First-principles data

r2SCAN+D4 predicts that a two-dimensional crystal of SO6I2 (C2/c, #15) (N = 2 layers) has a calculated band gap of 2.3 eV.
PET-MAD-S 1.6 (machine-learned potential) predicts that neutral Vac_P in InAl2N2P (P3m1, #156) (24-atom supercell, referenced to the pure elements) has a formation energy of 2.3 eV.
DFT (LDA) gives neutral Co_Pd (site 1 of 2) in RuCoPd2Si8 (P2/m, #10) (calculated in a cell of 24 atoms) a density of states within about 0.4 eV of the Fermi level of 0.326 states/eV per atom.
DFT (LDA) predicts that ordered Sc0.5Al0.25Ga0.25N (Cm, #8) has a hole mass (harmonic mean over directions) of 0.445 m_e.
DFT-PBEsol predicts that ordered Hf0.2Ti0.8N (R-3m, #166) has a density of states within about 0.4 eV of the Fermi level of 0.382 states/eV per atom.
PBEsol+D3(BJ) gives neutral Vac_O (next to 3 Si) in ordered Sn0.25Si0.75O2 (Cmmm, #65) (calculated in a cell of 24 atoms) a calculated widest gap near the Fermi level of 2.170 eV and a calculated gap between filled and empty levels of 2.170 eV.
DFT (LDA) predicts that Ga substituting for Si in alpha-quartz SiO2 (P3121) (1 in 9) has a net spin moment of the cell of 1 μB and a largest spin moment on one atom of 0.103 μB.
DFT (LDA) gives Bi substituting for Si in fluorite-type CoSi2 (Fm-3m) (1 in 16) a density of states within about 0.4 eV of the Fermi level of 0.316 states/eV per atom.
PET-OMat-S (machine-learned potential) predicts that TiVSi4 (P2/c, #13) has a lowest optical phonon at the zone centre (negative if imaginary) of 132.5 cm⁻¹.
DFT-PBE gives ordered W0.5Mo0.5 (010) (Pmm2, #25) (20.0 Å thick) a work function of 4.8 eV.
DFT (LDA) predicts that a two-dimensional crystal of 3R-MoSSe (N = 3 layers) (remark: doubtful) has an ionization potential of 4.5 eV.
DFT-PBEsol predicts that CsCl-type LiPb (110) (9.9 Å thick) has a work function of 3.7 eV.
DFT (LDA) predicts that MgCdZn4O6 (Cm, #8) has a volume of 12 Å³ per atom.
HSE06@PBE gives a (001)-oriented film of potassium fluoride (KF) (thickness of about 14 Å, with substitution of the outermost K by Rb) a calculated band gap of 6.5 eV.
DFT-PBE gives H_O (4-fold site) in yttrium orthoniobate (YNbO4) (P2/c, #13) (1 out of 16) a calculated widest gap near the Fermi level of 3.010 eV and a calculated gap between filled and empty levels of 0.229 eV. Experiment gives undoped YNbO4 (C2/c) an optical gap of 4.3 eV (luminescence excitation spectrum).
DFT-PBEsol predicts that neutral Vac_Se (4-fold site) in GaNb4Se8 (F-43m, #216) (calculated in a cell of 26 atoms) has a mean outward shift of the defect site's first shell of neighbours of -0.099 Å and a largest shift of a host atom of 0.683 Å.
DFT-r2SCAN gives Se substituting for Bi in Al5Sb4Bi (I-4m2) (1 in 5) (remark: doubtful: it includes the strain energy of another functional's geometry) a substitution energy of -0.4 eV.
rev-vdW-DF2 gives a two-dimensional crystal of GeSb2SeTe3 (R3m, #160) (number of layers: 1) a calculated smallest direct gap of 0.486 eV.
DFT-PBE gives TiGeSi (100) (Fdd2, #43) (4.9 Å thick) a work function of 4.7 eV.
DFT-PBE gives Si3CGe2 (100) (I-4m2, #119) (3.7-Å-thick slab passivated with hydrogen) (remark: doubtful: it includes the strain energy of another functional's geometry) a surface energy relative to the bulk and H2 molecules of -0.227 J/m².
DFT-r2SCAN predicts that Te substituting for I in Cs2PtI6 (Fm-3m) (4.17% Te) has a lattice constant a of 11.54 Å, a mean distance from the doped site to its nearest neighbour of 2.653 Å and a change in volume per atom of -0.636 %.
DFT-PBE predicts that Sc2InAl3N6 (P3m1) has a mean electronic relative permittivity of 5.856.
DFT-r2SCAN gives N_O (4-fold site) in m-hafnium dioxide (doped with 12.5% nitrogen) a net spin moment of the cell of 1 μB.
DFT-PBE predicts that a neutral As vacancy in tetragonal CuMnAs (P4/nmm) (24-atom cell) has a density of states within about 0.4 eV of the Fermi level of 0.441 states/eV per atom, a spin polarisation near the Fermi level of 4.96 %, a net spin moment of the cell of 0.345 μB and a largest spin moment on one atom of 3.924 μB.
PBE+D3(BJ) predicts that germanium monophosphide (GeP) (C2/m, #12) has a volume of 20 Å³ per atom. In experiments on it, the volume is 20.75 Å³/atom (90 K, diffraction).
DFT-PBE predicts that CoNiCu (11-20) (P3m1, #156) (3.7 Å thick) has a net magnetic moment of 0.8 μB per atom.
DFT-PBEsol gives Ru2SnSeS2 (010) (Pc, #7) (6.0 Å thick) a work function of 4.5 eV.
DFT-PBEsol predicts that BaMnAu2 (P4/mmm, #123) has a formation energy of -0.2 eV per atom.
DFT-PBE predicts that YScTa2Ga4As4 (C222, #21) (remark: doubtful: it includes the strain energy of another functional's geometry) has a formation energy of -0.4 eV per atom.
WC predicts that CdSe2O5 (001) (C2/c, #15) (13.1 Å thick) has an electron affinity of 3.6 eV.
DFT-PBE predicts that Na substituting for Sr in Sr2LaFeO6 (R-3) (1 in 6) has a net spin moment of the cell of 10 μB and a largest spin moment on one atom of 2.410 μB.
DFT-PBE gives ordered PbS0.8Se0.2 (100) (C2/m, #12) (18.5 Å thick) an electron affinity of 3.9 eV.